DFT results

Q: What does DFT-LDA give for face-centered cubic elemental barium?
A: The volume is 53.8 Å^3/atom.
Experiment gives Ba (Im-3m) a volume of 63.44 Å³/atom (300 K, diffraction).

Q: What does PET-MAD-S 1.6 (machine-learned potential) give for CsCl-type TlI (Pm-3m)?
A: The volume is 38.6 Å^3/atom.
In the lab, it shows a volume of 36.99 Å³/atom (diffraction).

Task: estimate the r2SCAN meta-GGA result for magnesium germanium nitride (MgGeN₂) (R3m).
Answer: volume 11.9 Å^3/atom

Task: estimate the GGA-PBEsol result for Ge2Bi2SeTe4 (Cm).
Answer: volume 30.5 Å^3/atom

Q: What does GGA-PBEsol give for the thallium silver aluminum fluoride TlAgAl₂F₈ (I4/mmm)?
A: The volume is 13.4 Å^3/atom.

Q: What does DFT-LDA give for In₂Ga₃AlAs₃P₃ (P1)?
A: The volume is 22.6 Å^3/atom.

Q: What does PET-MAD-S 1.6 (machine-learned potential) give for PdSeS (Pca2₁)?
A: The volume is 21.2 Å^3/atom.

Task: estimate the DFT-LDA result for the niobium vanadium boride Nb₂VB₃ (I4/mmm).
Answer: volume 11.1 Å^3/atom